Computed values

ScInO3 (No. 221)
functional: PBEsol
lowest q = 0 optical phonon frequency ν_opt (minus sign if imaginary): -317.1 cm^-1

BaCu2SnSe4 (No. 40), biaxial ε∥ = -2.4%, (100) plane
functional: PET-OMAD-S (machine-learned potential)
V/N: 25 A^3/atom
expt.: unstrained BaCu2SnSe4 (Ama2): volume 26.37 Å³/atom (298 K, diffraction)

Ta4TeSe7 (No. 156)
functional: LDA
V/N: 21 A^3/atom

WSeS (No. 164), under uniaxial strain of +2.4% in the [1-100] direction
functional: r²SCAN
hole effective mass (harmonic mean over directions): 0.662 m_0

InGaNAs (No. 160)
functional: PET-OMat-S (machine-learned potential)
V/N: 20 A^3/atom

Ba6ZrSnO2 (No. 123), under uniaxial strain of +1% in the [001] direction
functional: r²SCAN
calculated bandgap: 0.0 eV

K2CuAs (Cmcm), at 1.5 GPa
functional: optB88-vdW
remark: doubtful
hole effective mass (harmonic mean over directions): 2.404 m_0

Cu2CoNi9O16 (No. 115)
functional: r²SCAN
maximum spin magnetic moment on a single atom: 2.860 μB

CuAu-I ordered InGaAs2 (No. 115), biaxial ε∥ = -1.5%, (001) plane
functional: r²SCAN
total energy per atom referenced to zero strain: 3.647 meV atom⁻¹
average of the two in-plane principal stresses (tension taken as positive): -1.508 GPa

monoclinic Cu2SnS3, under uniaxial strain of -2.4% in the [010] direction
functional: r²SCAN
total energy per atom referenced to zero strain: 3.029 meV atom⁻¹
uniaxial stress (tension positive): -2.015 GPa

NbReS2Se2 (No. 187)
functional: LDA
electronic density of states near the Fermi level (within about 0.2 eV): 0.749 states/eV per atom
maximum spin magnetic moment on a single atom: 0.000 μB

Ag2TaNbO6 (R3)
functional: MACE-MPA-0 (machine-learned potential)
elastic constant C44: 29.65 GPa
Voigt-Reuss-Hill Poisson ratio ν_VRH: 0.357
longitudinal wave velocity of the polycrystalline aggregate: 4.787 km/s
speed of sound (shear waves, polycrystal): 2.259 km/s
Debye temperature from elastic constants: 324.5 K

TiPtNi2Si4 (No. 6), biaxial ε∥ = +1.6%, (001) plane
functional: PBE
first-shell Ni bond distance (max.): 2.707 angstrom
lattice strain Δd/d0 of the (001) planes: -1.792 %

Al2AsSb (P-4m2)
functional: optB88-vdW
electronic density of states near the Fermi level (within about 0.2 eV): 0.363 states/eV per atom

YSc4N5 (No. 71), biaxial ε∥ = -3%, (100) plane
functional: PBE
total energy per atom referenced to zero strain: 31.70 meV atom⁻¹
average of the two in-plane principal stresses (tension taken as positive): -14.27 GPa

PtCoGeSi (Pmc21)
functional: PBE
first-shell Ge bond distance (max.): 2.861 angstrom

MoFeB8 (No. 12)
functional: PBE
formation energy: -0.1 eV/atom

tetragonal perovskite PbTiO3
functional: GW (G0W0@PBE)
calculated direct gap Eg,dir: 3.799 eV

Ga2PAs (No. 8)
functional: PBE
crystallographic density Dx: 4.579 g/cc
mean nearest-neighbour distance: 2.415 angstrom
a-axis length: 20.66 angstrom
length of lattice vector b: 3.980 angstrom
unit-cell edge length c: 6.885 angstrom
conventional-cell β: 109.4 degrees

AgFeS2O8 (No. 12)
functional: r²SCAN
calculated k-mesh bandgap (can be wider than the actual bandgap, values under 0.1 eV given as 0): 0.84 eV

GaAlNP (No. 156), under uniaxial strain of +2.4% in the [11-20] direction
functional: LDA
V/N: 15 A^3/atom

Cs6OBr4 (No. 167), (0001)-plane biaxial strain: +1.6%, cell clamped out of plane
functional: PET-OMAD-S (machine-learned potential)
total energy per atom referenced to zero strain: 1.554 meV atom⁻¹
average of the two in-plane principal stresses (tension taken as positive): 0.356 GPa

Co8Si3Ge (Pm), +1.5% biaxial strain in the (001) plane
functional: MACE-MPA-0 (machine-learned potential)
total energy per atom referenced to zero strain: 4.933 meV atom⁻¹
average of the two in-plane principal stresses (tension taken as positive): 4.673 GPa

Fe3CoNi8 (No. 47), biaxial ε∥ = -2.25%, (100) plane
functional: PBEsol
magnetic moment per atom: 1.2 Bohr magnetons per atom